Computed values

Li2Sr2MnO4F3 (P-421m, #113) was studied in r2SCAN+U, where its largest atom-resolved magnetic moment equals 1.57 μB, its saturation magnetization equals 0.00 T and its energy change from FM to the most stable non-FM ordering equals -1 meV per magnetic atom. SrCrVO5 (C2/c, #15) was studied in r2SCAN+U, where its largest atom-resolved magnetic moment equals 2.26 μB, its saturation magnetization equals 0.00 T and its energy change from FM to the most stable non-FM ordering equals -44.6 meV per magnetic atom. Within r2SCAN+U, Ba2CoUO6 (Fm-3m, #225) (remark: the magnetic order is undecided) is found to have a largest atom-resolved magnetic moment of 2.61 μB, a saturation magnetization of 0.00 T and an energy change from FM to the most stable non-FM ordering of 0.0 meV per magnetic atom. EuAl2H8 (C2/m, #12) was studied in r2SCAN (remark: the magnetic order is undecided), where its largest atom-resolved magnetic moment equals 6.70 μB, its saturation magnetization equals 0.61 T, its absolute value of the spin polarization at EF equals 100 % and its energy change from FM to the most stable non-FM ordering equals 2 meV per magnetic atom. Within r2SCAN+U, NiFe2TiO6 (R3, #146) is found to have a largest atom-resolved magnetic moment of 3.95 μB, a saturation magnetization of 0.92 T and an energy change from FM to the most stable non-FM ordering of -63 meV per magnetic atom. LiReMn2H6 (Fm-3m, #225) was studied in r2SCAN+rVV10, where its largest atom-resolved magnetic moment equals 4.17 μB, its saturation magnetization equals 0.00 T and its energy change from FM to the most stable non-FM ordering equals -193 meV per magnetic atom. Within r2SCAN, UCuGa (P63/mmc, #194) is found to have a largest atom-resolved magnetic moment of 2.32 μB, a saturation magnetization of 0.00 T, an absolute value of the spin polarization at EF of 0.0 % and an energy change from FM to the most stable non-FM ordering of -37 meV per magnetic atom. chromium(II,III) fluoride (Cr2F5) (P-1, #2) was studied in PBE, where its largest atom-resolved magnetic moment equals 2.65 μB, its saturation magnetization equals 0.00 T and its energy change from FM to the most stable non-FM ordering equals -138 meV per magnetic atom. Measurements on Cr2F5 (C2/c) find an ordered moment of 2.66 μB (for Cr, 2 K, neutron powder diffraction). Within r2SCAN+U+rVV10, ScVCl4 (P2/c, #13) (remark: the magnetic order is undecided) is found to have a largest atom-resolved magnetic moment of 2.29 μB, a saturation magnetization of 0.17 T, an absolute value of the spin polarization at EF of 100 % and an energy change from FM to the most stable non-FM ordering of 0.0 meV per magnetic atom. Ti2Be3Ge (R-3m) was studied in r2SCAN, where its largest atom-resolved magnetic moment equals 0.64 μB, its saturation magnetization equals 0.00 T, its absolute value of the spin polarization at EF equals 0.0 % and its energy change from FM to the most stable non-FM ordering equals -6 meV per magnetic atom. Within PBE, LaFeNi4 (Cmmm, #65) is found to have a largest atom-resolved magnetic moment of 2.63 μB, a saturation magnetization of 0.52 T, an absolute value of the spin polarization at EF of 44 % and an energy change from FM to the most stable non-FM ordering of 107 meV per magnetic atom. Experimentally, LaFeNi4 (alloy, P6/mmm) has an ordered moment of 2.11 μB (for Fe, 20 K, neutron powder diffraction). Within r2SCAN+U, BiFe3O6 (R3, #146) is found to have a largest atom-resolved magnetic moment of 3.98 μB, a saturation magnetization of 0.51 T and an energy change from FM to the most stable non-FM ordering of -176 meV per magnetic atom.